DFT results

When SrCaRuTaO6 (F-43m) is calculated with PET-OMat-S (machine-learned potential), the lowest q = 0 optical phonon frequency ν_opt (minus sign if imaginary) is -157.7 cm-1.
When Lu2AuAlSe5 (P3m1) (at 1 GPa) is calculated with RPBE, the electronic density of states near the Fermi level (within about 0.2 eV) is 0.151 states/eV per atom.
When rock-salt MnTe (Fm-3m) is calculated with HSE06 hybrid DFT (remark: not the ground state), the magnetic moment per atom is 2.50 μB/atom.
We ran DFT (PBE) on La2Ni9Si6 (P6/mmm) and found that its V/N is 15.2 Å³ per atom.
When W3MoS8 (P-6m2) (at 2 GPa) is calculated with DFT (PBE), the theoretical bandgap energy is 0.71 eV. Measurements on Mo0.25W0.75S2 (alloy, P63/mmc) find an optical gap of 1.9 eV (1 layer, reflectance contrast at room temperature).
When insoluble anhydrite (anhydrous calcium sulfate) (ε_biax = +1% in the (100) plane) is calculated with DFT (PBEsol), the CBM effective mass is 0.52 m₀.
We ran non-SCC DFTB+LJ (tight binding) on a freestanding sheet of MoS2 (moly disulfide) (uniaxial strain of +1% in the sheet plane, transverse to the shortest primitive vector) and found that its strain energy per atom is 1.321 meV atom⁻¹ and its uniaxial stress (tension positive) is 1.350 N/m.
When Cu2TlInSe4 (I-4) (+1.2% [001] uniaxial strain) is calculated with DFT (PBE), the cell parameter a is 5.883 Å, the lattice constant c is 12.07 Å, the density is 6.059 g/cc, the average nearest-neighbour interatomic distance is 2.511 Å, the min. Cu–1NN distance is 2.445 Å and the largest Cu–ligand distance in the first coordination shell is 2.451 Å.
When 3C-SiC (F-43m) is calculated with DFT (PBE), the V/N is 10.6 Å³ per atom. In the lab, SiC (F-43m) shows a volume of 10.35 Å³/atom (diffraction).
We ran MACE-MPA-0 (machine-learned potential) on KTlI2 (P-3m1) and found that its heat of formation is -1.20 eV atom⁻¹.
We ran DFT (PBEsol) on HgZn7Te8 (Pm) (ε_biax = -1.5% in the (010) plane) and found that its V/N is 28.2 Å³ per atom.
When Rb2CuSbCl6 (P-3m1) (at 6 GPa) is calculated with HSE06+D3(BJ), the theoretical smallest valence-to-conduction band gap at the same k-point is 3.230 eV.